DFT results

HSE12s run on orthorhombic Cu2BaSe2, (001) surface, 16.0 Å thick layer finished: computed smallest direct gap = 1.711 eV; vs measured: bulk Cu2BaSe2 (Pnma): band gap 1.63 eV (diffuse reflectance)
HSE run on CuGe2P3 [Imm2, orthorhombic], neutral Cu vacancy (VCu), 30-atom supercell finished: density of states within about 0.4 eV of the Fermi level = 0.102 states/eV per atom
GGA-PBEsol run on MgCN2 [I-42d, tetragonal], (110) surface, 15.8 Å thick layer (remark: doubtful: the cells may differ in a second way, such as a distortion that only some of them made, so their differences needn't come from the stated change) finished: ionization energy = 6.4 eV
vdW-DF run on IrCo2Ga [F-43m], (110) surface, 6.2 Å film finished: work function = 4.8 eV
DFT-LDA run on NiFe4Mn [Amm2, orthorhombic], (010) surface, 7.1 Å thick layer finished: net magnetic moment = 2.1 μB/atom
N12-SX run on Al3InP2Sb2 [R3m, rhombohedral], (11-20) surface, 4.2 Å thick layer finished: electron affinity = 3.3 eV
HSE run on LiCl2 [P-1, triclinic], (100) surface, 14.0 Å thick layer finished: electron affinity = 3.8 eV
r²SCAN+rVV10 run on Mg3Se2Te [Cc, monoclinic], (010) surface, 6.5 Å thick layer finished: electron affinity = 3.1 eV
PET-OMat-S (machine-learned potential) run on InHf4N [P2/m, monoclinic] finished: shear modulus (Hill average) = 61.36 GPa, Young's modulus (Hill average) = 158.1 GPa, Poisson's ratio (Hill average) = 0.288
GGA-PBEsol run on IrCr3Hf2 [P6_3/mmc, hexagonal], neutral Hf vacancy (VHf), 36-atom supercell finished: density of states within about 0.4 eV of the Fermi level = 0.962 states/eV per atom
GGA-PBEsol run on In2Au2Ca [I4/mmm, tetragonal] (remark: without LO-TO splitting) finished: highest zone-center phonon frequency = 157 cm-1
r²SCAN run on In4Ga4N7As [Pm], Cd substituting for Ga (site 2 of 4), 25% Cd finished: density of states within about 0.4 eV of the Fermi level = 0.103 states/eV per atom
vdW-DF3-opt2 run on ZnAuSc [P-62m, hexagonal] finished: density of states within about 0.4 eV of the Fermi level = 0.665 states/eV per atom
HSE run on SrRuGe3 [P63/mmc] finished: density of states within about 0.4 eV of the Fermi level = 0.245 states/eV per atom
HSE run on MgCaGe [P4/nmm, tetragonal] finished: computed smallest direct gap = 0.562 eV
HSEsol run on SnCu2Au2 [P4/mbm, tetragonal], neutral Sn vacancy (VSn), 30-atom supercell finished: density of states within about 0.4 eV of the Fermi level = 0.238 states/eV per atom
r²SCAN run on MoFe2 [P6_3/mmc, hexagonal], (10-10) surface, 4.0 Å thick layer finished: net magnetic moment = 2.0 μB/atom
optB88-vdW run on Nb2TaSi2 [P4/mbm, tetragonal], (100) surface, 6.7 Å thick layer finished: work function = 4.6 eV
r²SCAN run on AgAl [P4/mmm], (100) surface, 10.0 Å film (remark: doubtful) finished: density of states within about 0.2 eV of the Fermi level = 0.305 states/eV per atom
HSE03 run on MnTeMoO6 [P2_12_12, orthorhombic] (remark: not the ground state) finished: net magnetic moment = 0.6 μB/atom
GGA-PBEsol run on RbNa2AuO2 [Pnnm], (001) surface, 10.1 Å film finished: surface energy = 0.6 J/m2
MS1 run on monoclinic LaS2 (remark: doubtful: it includes the strain energy of another functional's geometry) finished: formation energy = -2.0 eV/atom; vs measured: LaS2 (phase not stated): formation enthalpy -148.3 kcal/mol, or -2.144 eV/atom (298 K)
DFT-LDA run on Bi4SeTe5 [C2/m, monoclinic], (010) surface, 8.7 Å thick layer (remark: doubtful: the gap is so narrow that the bands may be crossed or inverted) finished: computed smallest direct gap = 0.091 eV
r²SCAN run on MgS2 [R-3m, rhombohedral], (11-20) surface, 3.9 Å thick layer finished: computed band gap = 2.1 eV
DFT-LDA run on Hg2CdPbSe4 [I-42m, tetragonal] (remark: doubtful: it includes the strain energy of another functional's geometry) finished: formation energy = -0.2 eV/atom
DFT-LDA run on Co3Sc2Si [P6_3/mmc, hexagonal], substitutional In on the Si site (InSi), 1 in every 6 substituted finished: density of states within about 0.4 eV of the Fermi level = 1.029 states/eV per atom
DFT-LDA run on GeSi5C6 [Cm, monoclinic], substitutional Al on the Si site (AlSi) (site 4 of 5), x_Al = 10% finished: density of states within about 0.4 eV of the Fermi level = 0.049 states/eV per atom
DFT-LDA run on Ni3Sr2 [Immm, orthorhombic], (100) surface, 8.4 Å thick layer finished: work function = 2.9 eV
r²SCAN run on C15 V2Ta [Fd-3m, cubic], substitutional Zn on the vanadium site (Zn(V)), 1 in every 16 substituted finished: substitution energy = -0.1 eV
r²SCAN run on NiGaAlO4 [Imma], neutral O vacancy (next to 1 Al, 1 Ga and 2 Ni), 28-atom cell (remark: not the ground state) finished: computed widest gap near the Fermi level = 1.006 eV, computed gap between filled and empty levels = 1.006 eV
r²SCAN run on TaAl2 [Pnma], neutral Al vacancy (site 1 of 2), 24-atom cell, Ta-rich finished: formation energy = 1.9 eV
HSE run on Nb3Ti2N5 [I4/mmm, tetragonal], (110) surface, 6.5 Å thick layer (remark: doubtful: it includes the strain energy of another functional's geometry) finished: surface energy = 1.5 J/m2